{"compound": "Nb", "space_group": "Fddd", "system": "at 3 GPa", "method": "DFT-PBEsol", "unit-cell parameter a [Å]": 2.719, "lattice constant b [Å]": 5.312, "lattice constant c [Å]": 9.721, "D_calc [g/cc]": 8.791, "mean NN distance [Å]": 2.719, "min. Nb–1NN distance [Å]": 2.719, "experiment": "Nb (bc cubic, Im-3m) at ambient pressure: density 8.57 g/cm³ (293 K)"}
{"compound": "AgInTe2", "space_group": "I-42d", "method": "hybrid DFT (HSE06)", "unit-cell parameter a [Å]": 6.534, "lattice constant c [Å]": 12.82, "D_calc [g/cc]": 5.799, "mean NN distance [Å]": 2.811, "min. In–1NN distance [Å]": 2.812, "distance from indium to the furthest atom in its first coordination sphere [Å]": 2.812, "experiment": "a = 6.42, c = 12.59 Å (chalcopyrite, 298 K), density 6.12 g/cm³ (chalcopyrite, X-ray)"}
{"compound": "B19 TiPd", "system": "+1.2% biaxial strain parallel to (100)", "method": "DFT (r2SCAN)", "unit-cell parameter a [Å]": 4.507, "lattice constant b [Å]": 2.811, "lattice constant c [Å]": 4.934, "D_calc [g/cc]": 8.197, "mean NN distance [Å]": 2.709, "min. Pd–1NN distance [Å]": 2.709, "experiment": "TiPd (Pmma): a = 4.55 Å (powder, X-ray diffraction, on the paper's own axes)"}
{"compound": "TlScF6", "space_group": "R-3, #148", "system": "+3.6% uniaxial deformation along [0001]", "method": "DFT (r2SCAN)", "remark": "doubtful: two programs disagree under PBEsol", "unit-cell parameter a [Å]": 5.229, "lattice constant c [Å]": 15.25, "average transverse strain [%]": -2.596}
{"compound": "NaGaH4", "space_group": "Cmcm", "method": "DFT (r2SCAN)", "unit-cell parameter a [Å]": 6.985, "lattice constant b [Å]": 6.337, "lattice constant c [Å]": 7.043, "D_calc [g/cc]": 2.061, "mean NN distance [Å]": 1.697, "experiment": "a = 7.024, b = 6.458, c = 7.046 Å (diffraction, on the paper's own axes)"}
{"compound": "SnGeSi4", "space_group": "P3m1, #156", "system": "under 8 GPa", "method": "DFT (r2SCAN)", "unit-cell parameter a [Å]": 3.889, "lattice constant c [Å]": 9.587, "D_calc [g/cc]": 4.016, "mean NN distance [Å]": 2.348, "min. Si–1NN distance [Å]": 2.283, "distance from silicon to the furthest atom in its first coordination sphere [Å]": 2.514}
{"compound": "PtAu5", "space_group": "C2/m, #12", "method": "DFT (r2SCAN)", "unit-cell parameter a [Å]": 9.553, "lattice constant b [Å]": 2.963, "lattice constant c [Å]": 7.992, "D_calc [g/cc]": 19.08, "mean NN distance [Å]": 2.852, "conventional unit cell angle β [°]": 114.8}
{"compound": "rocksalt CaO", "space_group": "Fm-3m, #225", "method": "DFT (r2SCAN)", "unit-cell parameter a [Å]": 4.809, "D_calc [g/cc]": 3.349, "mean NN distance [Å]": 2.405, "average nearest-neighbor distance around O (CN = 6) [Å]": 2.405, "experiment": "a = 4.8 Å (cF8), density 3.35 g/cm³ (halite, calculated from molar volume)"}
{"compound": "ZnGa2SSe3", "space_group": "P1, #1", "method": "DFT (r2SCAN)", "unit-cell parameter a [Å]": 5.498, "lattice constant b [Å]": 5.516, "lattice constant c [Å]": 6.636, "D_calc [g/cc]": 4.805, "mean NN distance [Å]": 2.357, "average nearest-neighbor distance around Se (CN = 3) [Å]": 2.432}
{"compound": "Bi2Ti4O11", "space_group": "C2/m", "system": "-0.5% uniaxial strain along [010]", "method": "hybrid DFT (HSE06)", "unit-cell parameter a [Å]": 14.74, "lattice constant b [Å]": 3.741, "lattice constant c [Å]": 10.18, "D_calc [g/cc]": 6.331, "mean NN distance [Å]": 1.932, "min. Ti–1NN distance [Å]": 1.782, "experiment": "unstrained Bi2Ti4O11 (C2/c): density 6.1 g/cm³ (single crystal, pycnometric)"}
{"compound": "C49 ZrSi2", "system": "-1.5% uniaxial deformation along [100]", "method": "DFT (r2SCAN)", "unit-cell parameter a [Å]": 3.633, "lattice constant b [Å]": 14.94, "lattice constant c [Å]": 3.679, "D_calc [g/cc]": 4.904, "mean NN distance [Å]": 2.562, "min. Si–1NN distance [Å]": 2.388, "experiment": "ZrSi2 (Cmcm): a = 3.72, b = 14.76, c = 3.67 Å (diffraction, on the paper's own axes); unstrained ZrSi2 (orthorhombic, Cmcm): density 4880 kg/m³"}
{"compound": "Cs2YbCl4", "space_group": "I4/mmm", "method": "DFT-PBEsol", "remark": "doubtful", "unit-cell parameter a [Å]": 5.267, "min. Cl–1NN distance [Å]": 2.634, "distance from chlorine to the furthest atom in its first coordination sphere [Å]": 2.666}
{"compound": "CaPdF6", "space_group": "Fm-3m, #225", "method": "hybrid DFT (HSE06)", "unit-cell parameter a [Å]": 8.299, "D_calc [g/cc]": 3.027, "mean NN distance [Å]": 1.941, "experiment": "CaPdF6 (LiSbF6 type, R-3): density 3.8 g/cm³ (direct density measurement)"}
{"compound": "Ag3SO4F", "space_group": "P-43m, #215", "system": "under 16 GPa", "method": "hybrid DFT (HSE06)", "unit-cell parameter a [Å]": 4.782, "D_calc [g/cc]": 6.661, "mean NN distance [Å]": 1.859, "min. O–1NN distance [Å]": 1.461, "distance from oxygen to the furthest atom in its first coordination sphere [Å]": 1.461, "dilatation ΔV/V [%]": -15.41}
{"compound": "Ag2CdSiSeTe3", "space_group": "Cm, #8", "method": "hybrid DFT (HSE06)", "unit-cell parameter a [Å]": 8.698, "lattice constant b [Å]": 8.819, "lattice constant c [Å]": 7.606, "D_calc [g/cc]": 5.625, "mean NN distance [Å]": 2.534, "conventional unit cell angle β [°]": 124.1}
{"compound": "Ga3BP4", "space_group": "Pmm2", "method": "hybrid DFT (HSE06)", "unit-cell parameter a [Å]": 3.670, "lattice constant b [Å]": 7.397, "lattice constant c [Å]": 5.274, "D_calc [g/cc]": 3.988, "mean NN distance [Å]": 2.175}
{"compound": "ordered Mg0.125Cd0.875S0.125Se0.875", "space_group": "P3m1, #156", "system": "-1% biaxial strain parallel to (0001)", "method": "hybrid DFT (HSE06)", "unit-cell parameter a [Å]": 4.267, "lattice constant c [Å]": 28.31, "D_calc [g/cc]": 5.193, "mean NN distance [Å]": 2.613, "min. Se–1NN distance [Å]": 2.581, "distance from selenium to the furthest atom in its first coordination sphere [Å]": 2.663}
{"compound": "NbNi2", "space_group": "Cmcm, #63", "system": "-0.8% biaxial strain parallel to (001)", "method": "DFT (r2SCAN)", "unit-cell parameter a [Å]": 7.741, "lattice constant b [Å]": 4.455, "lattice constant c [Å]": 4.474, "D_calc [g/cc]": 9.053, "mean NN distance [Å]": 2.525, "min. Ni–1NN distance [Å]": 2.525}
{"compound": "ordered NaBr0.5Cl0.5", "space_group": "Cmmm, #65", "method": "DFT (r2SCAN)", "remark": "doubtful: two programs disagree under PBEsol", "unit-cell parameter a [Å]": 10.44, "lattice constant b [Å]": 10.97, "lattice constant c [Å]": 4.660}
{"compound": "Al2B3N5", "space_group": "Imm2, #44", "system": "-1% biaxial strain parallel to (001)", "method": "DFT (r2SCAN)", "unit-cell parameter a [Å]": 2.732, "lattice constant b [Å]": 13.59, "lattice constant c [Å]": 4.027, "D_calc [g/cc]": 3.476, "mean NN distance [Å]": 1.631, "min. Al–1NN distance [Å]": 1.820}
{"compound": "AuCrS2", "space_group": "R-3m, #166", "system": "+1% biaxial strain parallel to (10-10)", "method": "hybrid DFT (HSE06)", "unit-cell parameter a [Å]": 3.542, "lattice constant c [Å]": 21.49, "D_calc [g/cc]": 6.616, "mean NN distance [Å]": 2.340, "min. Cr–1NN distance [Å]": 2.406, "distance from chromium to the furthest atom in its first coordination sphere [Å]": 2.416, "experiment": "unstrained AuCrS2 (R-3m): a = 3.502, c = 21.531 Å (powder X-ray diffraction)"}
{"compound": "Co2NiGa3", "space_group": "P4/mmm, #123", "method": "DFT (r2SCAN)", "unit-cell parameter a [Å]": 2.777, "lattice constant c [Å]": 9.072, "D_calc [g/cc]": 9.153, "mean NN distance [Å]": 2.472, "average nearest-neighbor distance around Ni (CN = 14) [Å]": 2.658}
{"compound": "WPt3", "space_group": "Pmmm, #47", "method": "DFT (r2SCAN)", "unit-cell parameter a [Å]": 2.777, "lattice constant b [Å]": 3.971, "lattice constant c [Å]": 5.524, "D_calc [g/cc]": 20.96, "mean NN distance [Å]": 2.716}
{"compound": "MgLaScIn", "space_group": "F-43m, #216", "method": "DFT (r2SCAN)", "unit-cell parameter a [Å]": 7.525, "D_calc [g/cc]": 5.035, "mean NN distance [Å]": 3.258}
{"compound": "BaRh2GeAs", "space_group": "Fmm2, #42", "method": "DFT (r2SCAN)", "unit-cell parameter a [Å]": 5.790, "lattice constant b [Å]": 5.792, "lattice constant c [Å]": 12.91, "D_calc [g/cc]": 7.530, "mean NN distance [Å]": 2.634, "average nearest-neighbor distance around Ba (CN = 20) [Å]": 3.735}
{"compound": "In4AsPSb2", "space_group": "I-4", "system": "+1% uniaxial strain along [001]", "method": "DFT (r2SCAN)", "unit-cell parameter a [Å]": 6.264, "lattice constant c [Å]": 12.63, "D_calc [g/cc]": 5.419, "mean NN distance [Å]": 2.655, "min. P–1NN distance [Å]": 2.586, "distance from phosphorus to the furthest atom in its first coordination sphere [Å]": 2.586}
{"compound": "V2CGe", "space_group": "R3m, #160", "method": "DFT (r2SCAN)", "unit-cell parameter a [Å]": 2.968, "lattice constant c [Å]": 18.39, "D_calc [g/cc]": 6.625, "mean NN distance [Å]": 2.172, "experiment": "V2CGe (P63/mmc): density 6.5 g/cm³"}
{"compound": "TiMoS4", "space_group": "R3m, #160", "system": "-1.6% uniaxial deformation along [1-100]", "method": "r2SCAN+D3(BJ)", "unit-cell parameter a [Å]": 3.210, "lattice constant c [Å]": 36.29, "D_calc [g/cc]": 4.141, "mean NN distance [Å]": 2.400, "min. Mo–1NN distance [Å]": 2.402, "distance from molybdenum to the furthest atom in its first coordination sphere [Å]": 2.418}
{"compound": "NaAlSe2", "space_group": "C2", "method": "DFT (r2SCAN)", "unit-cell parameter a [Å]": 6.006, "lattice constant b [Å]": 14.17, "lattice constant c [Å]": 6.938, "D_calc [g/cc]": 2.339, "mean NN distance [Å]": 2.530, "conventional unit cell angle β [°]": 90.20}
{"compound": "GaPbIO6", "space_group": "P312, #149", "system": "+0.5% biaxial strain parallel to (0001)", "method": "DFT (r2SCAN)", "unit-cell parameter a [Å]": 5.179, "lattice constant c [Å]": 5.409, "D_calc [g/cc]": 6.605, "mean NN distance [Å]": 1.978, "min. Ga–1NN distance [Å]": 1.991, "distance from gallium to the furthest atom in its first coordination sphere [Å]": 1.991}
{"compound": "MnAlSi", "space_group": "P4/nmm", "method": "DFT (r2SCAN)", "unit-cell parameter a [Å]": 3.781, "lattice constant c [Å]": 5.848, "D_calc [g/cc]": 4.370, "mean NN distance [Å]": 2.457, "average nearest-neighbor distance around Si (CN = 9) [Å]": 2.557}
{"compound": "Cs2KNaOI2", "space_group": "Immm, #71", "system": "-2.4% biaxial strain parallel to (001)", "method": "DFT (r2SCAN)", "unit-cell parameter a [Å]": 4.727, "lattice constant b [Å]": 5.656, "lattice constant c [Å]": 19.16, "D_calc [g/cc]": 3.874, "mean NN distance [Å]": 2.899, "min. O–1NN distance [Å]": 2.364}